DFT results

Sn$_3$Ge$_5$ [Pm, no. 6], at p = 0.5 GPa by r²SCAN → a-axis lattice constant 6.001 angstrom, unit-cell parameter b 4.243 angstrom, cell parameter along the c axis 17.00 angstrom, density ρ 5.520 g/cc, mean nearest-neighbor separation 2.540 angstrom, min. Sn–1NN distance 2.601 angstrom
Pb2SnTiO6 [Pmm2], +0.8% biaxial strain in the (001) plane by GGA-PBE → a-axis lattice constant 3.906 angstrom, unit-cell parameter b 7.809 angstrom, cell parameter along the c axis 4.871 angstrom, density ρ 7.567 g/cc, mean nearest-neighbor separation 2.046 angstrom, min. Ti–1NN distance 1.733 angstrom
AuCu$_3$In$_4$ [P2/m, no. 10] by GGA-PBEsol (remark: doubtful) → a-axis lattice constant 5.091 angstrom, unit-cell parameter b 4.086 angstrom
BaSrIn$_2$O$_5$ [Cc, no. 9], uniaxial strain ε = +1.5% along [100] by GGA-PBE → a-axis lattice constant 17.62 angstrom, unit-cell parameter b 6.141 angstrom, cell parameter along the c axis 5.963 angstrom, density ρ 5.846 g/cc, mean nearest-neighbor separation 2.213 angstrom, min. In–1NN distance 2.049 angstrom
Ni$_4$ZnO$_5$ [C2/m, no. 12] by PBE+U → a-axis lattice constant 9.944 angstrom, unit-cell parameter b 2.996 angstrom, cell parameter along the c axis 7.343 angstrom, conventional unit cell angle β 119.5 °
CeTe$_3$, freestanding sheet by DFT-LDA → a-axis lattice constant 4.331 angstrom, mean nearest-neighbor separation 3.124 angstrom, out-of-plane distance between the outermost atoms 8.902 angstrom, min. Te–1NN distance 3.062 angstrom, longest Te–X distance (X = first-shell neighbor) 3.236 angstrom
In2PI [P3m1], +1.6% biaxial strain in the (0001) plane by PBE+D3(BJ) → a-axis lattice constant 4.157 angstrom, cell parameter along the c axis 23.47 angstrom, density ρ 5.496 g/cc, mean nearest-neighbor separation 2.876 angstrom, min. I–1NN distance 3.084 angstrom, longest I–X distance (X = first-shell neighbor) 3.174 angstrom
calcite LuBO3 [R-3c] by r²SCAN → a-axis lattice constant 4.927 angstrom, cell parameter along the c axis 16.18 angstrom, density ρ 6.847 g/cc, mean nearest-neighbor separation 1.552 angstrom, min. O–1NN distance 1.380 angstrom, longest O–X distance (X = first-shell neighbor) 1.380 angstrom; vs experimental value: a = 4.913, c = 16.214 Å (calcite type); LuBO3 (phase not stated): density = 6.9 g/cm³
Mn$_2$TaNbO$_7$ [Cmc2$_1$, no. 36] by PBE+U → a-axis lattice constant 3.799 angstrom, unit-cell parameter b 26.86 angstrom, cell parameter along the c axis 5.528 angstrom
Ti$_2$HfCN$_2$ [Imm2, no. 44], uniaxial strain ε = -0.5% along [100] by GGA-PBEsol → a-axis lattice constant 3.064 angstrom, unit-cell parameter b 4.338 angstrom, cell parameter along the c axis 9.260 angstrom, density ρ 8.479 g/cc, mean nearest-neighbor separation 2.132 angstrom, min. Hf–1NN distance 2.169 angstrom
NiB [P6$_3$/mmc, no. 194] by GGA-PBEsol → a-axis lattice constant 3.343 angstrom, cell parameter along the c axis 3.444 angstrom, density ρ 6.925 g/cc, mean nearest-neighbor separation 1.918 angstrom, min. Ni–1NN distance 2.113 angstrom, longest Ni–X distance (X = first-shell neighbor) 2.113 angstrom; vs experimental value: NiB (Cmcm): density = 7.195 g/cm³ (X-ray)
La$_3$Ti$_2$RuO$_9$ [P4/mmm, no. 123], at p = 16 GPa by DFT-LDA → a-axis lattice constant 3.824 angstrom, cell parameter along the c axis 11.30 angstrom, density ρ 7.613 g/cc, mean nearest-neighbor separation 2.033 angstrom, mean bond length between the Ru site and its 6 nearest neighbours 1.914 angstrom
FeTaO4 [F222], -0.8% uniaxial strain along [100] by GGA-PBEsol → a-axis lattice constant 5.415 angstrom, unit-cell parameter b 5.416 angstrom, cell parameter along the c axis 9.965 angstrom, density ρ 6.836 g/cc, mean nearest-neighbor separation 1.961 angstrom, min. Fe–1NN distance 1.967 angstrom
MnPS3 [C2/m] by rev-vdW-DF2 → a-axis lattice constant 5.994 angstrom, unit-cell parameter b 10.40 angstrom, cell parameter along the c axis 6.697 angstrom, density ρ 3.033 g/cc, mean nearest-neighbor separation 2.149 angstrom, conventional unit cell angle β 107.2 °; vs experimental value: a = 6.077, b = 10.55, c = 6.805 Å (monoclinic layered, powder XRD, on the paper's own axes)
Hf$_2$TaS$_5$Se [P3m1, no. 156] by PBE+D3(BJ) → a-axis lattice constant 3.527 angstrom, cell parameter along the c axis 17.45 angstrom, density ρ 6.867 g/cc, mean nearest-neighbor separation 2.526 angstrom, min. Ta–1NN distance 2.492 angstrom, longest Ta–X distance (X = first-shell neighbor) 2.620 angstrom
Mg7Li [P-6m2], -1% biaxial strain in the (0001) plane by GGA-PBEsol → a-axis lattice constant 6.270 angstrom, cell parameter along the c axis 5.078 angstrom, density ρ 1.701 g/cc, mean nearest-neighbor separation 3.110 angstrom, min. Li–1NN distance 3.106 angstrom, longest Li–X distance (X = first-shell neighbor) 3.135 angstrom
Te$_2$V$_2$O$_9$ [Fdd2, no. 43], +1.5% (001) biaxial strain by GGA-PBEsol → a-axis lattice constant 6.854 angstrom, unit-cell parameter b 28.42 angstrom, cell parameter along the c axis 7.006 angstrom, density ρ 4.878 g/cc, mean nearest-neighbor separation 1.785 angstrom, min. Te–1NN distance 1.892 angstrom; vs experimental value: Te2V2O9 (Fdd2): a = 6.794, b = 28.01, c = 7.218 Å (diffraction, on the paper's own axes)
MgCu$_3$O$_4$ [P$\bar{4}$3m, no. 215], at p = 16 GPa by GGA-PBE → a-axis lattice constant 4.411 angstrom, density ρ 5.399 g/cc, mean nearest-neighbor separation 1.909 angstrom, min. O–1NN distance 1.908 angstrom, longest O–X distance (X = first-shell neighbor) 1.916 angstrom, volumetric strain -9.511 %
MgCdW$_2$O$_6$ [Pmn2$_1$, no. 31], -2.4% (010) biaxial strain by GGA-PBEsol → a-axis lattice constant 7.031 angstrom, unit-cell parameter b 5.578 angstrom, cell parameter along the c axis 5.398 angstrom, density ρ 9.418 g/cc, mean nearest-neighbor separation 2.004 angstrom, min. Mg–1NN distance 1.935 angstrom
BeAl [P$\bar{6}$m2, no. 187] by DFT-LDA → a-axis lattice constant 2.692 angstrom, cell parameter along the c axis 3.940 angstrom, density ρ 2.417 g/cc, mean nearest-neighbor separation 2.509 angstrom, min. Be–1NN distance 2.509 angstrom, longest Be–X distance (X = first-shell neighbor) 2.692 angstrom
Cd$_2$ZnS$_2$Se [I$\bar{4}$m2, no. 119], -1% (001) biaxial strain by GGA-PBEsol → a-axis lattice constant 4.010 angstrom, cell parameter along the c axis 17.68 angstrom, density ρ 5.061 g/cc, mean nearest-neighbor separation 2.451 angstrom, min. Zn–1NN distance 2.354 angstrom, longest Zn–X distance (X = first-shell neighbor) 2.354 angstrom
Cd$_2$Zn$_2$S$_3$Se [P3m1, no. 156], +1.5% (0001) biaxial strain by GGA-PBEsol → a-axis lattice constant 4.042 angstrom, cell parameter along the c axis 26.09 angstrom, density ρ 4.774 g/cc, mean nearest-neighbor separation 2.409 angstrom, min. S–1NN distance 2.311 angstrom, longest S–X distance (X = first-shell neighbor) 2.511 angstrom
Pb2Ge2Se3Te3 [Cm], +4.5% uniaxial strain along [010] by DFT-LDA → a-axis lattice constant 18.73 angstrom, unit-cell parameter b 4.238 angstrom, cell parameter along the c axis 6.902 angstrom, density ρ 7.421 g/cc, mean nearest-neighbor separation 2.765 angstrom, min. Te–1NN distance 2.753 angstrom
Cu2O [Pn-3m], +1.5% uniaxial strain along [111] by GGA-PBEsol → a-axis lattice constant 4.249 angstrom, density ρ 6.197 g/cc, mean nearest-neighbor separation 1.840 angstrom, min. O–1NN distance 1.840 angstrom, longest O–X distance (X = first-shell neighbor) 1.841 angstrom, average strain perpendicular to the loading direction -0.749 %; vs experimental value: unstrained Cu2O (Pn-3m): density = 6.14 g/cm³ (298 K); unstrained Cu2O (cuprite, Pn-3m): a = 4.27 Å
CoAu$_2$Cu [C2/m, no. 12], -1% (100) biaxial strain by GGA-PBEsol → a-axis lattice constant 8.726 angstrom, unit-cell parameter b 2.714 angstrom, cell parameter along the c axis 4.849 angstrom, density ρ 15.15 g/cc, mean nearest-neighbor separation 2.660 angstrom, min. Cu–1NN distance 2.658 angstrom
LiCaGa [P$\bar{6}$m2, no. 187], -2.4% (0001) biaxial strain by r²SCAN → a-axis lattice constant 4.694 angstrom, cell parameter along the c axis 10.64 angstrom, density ρ 2.865 g/cc, mean nearest-neighbor separation 2.876 angstrom, min. Li–1NN distance 2.710 angstrom, longest Li–X distance (X = first-shell neighbor) 2.727 angstrom
NaNbS$_2$ [P6$_3$/mmc, no. 194] by GGA-PBE → a-axis lattice constant 3.419 angstrom, cell parameter along the c axis 14.26 angstrom, density ρ 4.140 g/cc, mean nearest-neighbor separation 2.589 angstrom, min. Nb–1NN distance 2.512 angstrom, longest Nb–X distance (X = first-shell neighbor) 2.512 angstrom; vs experimental value: a = 3.336, c = 14.52 Å
Fe$_2$PtPd [Pmmm, no. 47] by GGA-PBE → a-axis lattice constant 2.721 angstrom, unit-cell parameter b 3.760 angstrom, cell parameter along the c axis 5.445 angstrom, density ρ 12.32 g/cc, mean nearest-neighbor separation 2.687 angstrom
HfZrNb$_2$N$_4$ [Pmmm, no. 47], +1.5% (100) biaxial strain by GGA-PBE → a-axis lattice constant 3.131 angstrom, unit-cell parameter b 4.562 angstrom, cell parameter along the c axis 6.460 angstrom, density ρ 9.207 g/cc, mean nearest-neighbor separation 2.241 angstrom, min. Zr–1NN distance 2.277 angstrom
β-Cu$_2$P$_2$O$_7$, +1% (100) biaxial strain by GGA-PBEsol (remark: not the ground state) → a-axis lattice constant 6.957 angstrom, unit-cell parameter b 8.207 angstrom, cell parameter along the c axis 4.633 angstrom, density ρ 4.051 g/cc, mean nearest-neighbor separation 1.605 angstrom, min. Cu–1NN distance 1.916 angstrom; vs experimental value: unstrained Cu2P2O7 (C2/c): density = 4.15 g/cm³
LaY$_2$LuO$_6$ [Cm, no. 8], +1.5% (100) biaxial strain by GGA-PBE → a-axis lattice constant 13.36 angstrom, unit-cell parameter b 3.598 angstrom, cell parameter along the c axis 6.862 angstrom, density ρ 6.645 g/cc, mean nearest-neighbor separation 2.252 angstrom, min. O–1NN distance 2.186 angstrom
beta-SnSe [Cmcm, no. 63], uniaxial strain ε = +1.6% along [001] by rev-vdW-DF2 → a-axis lattice constant 4.230 angstrom, unit-cell parameter b 11.74 angstrom, cell parameter along the c axis 4.342 angstrom, density ρ 6.089 g/cc, mean nearest-neighbor separation 2.739 angstrom, min. Sn–1NN distance 2.739 angstrom; vs experimental value: unstrained SnSe (Pnma): density = 6.179 g/cm³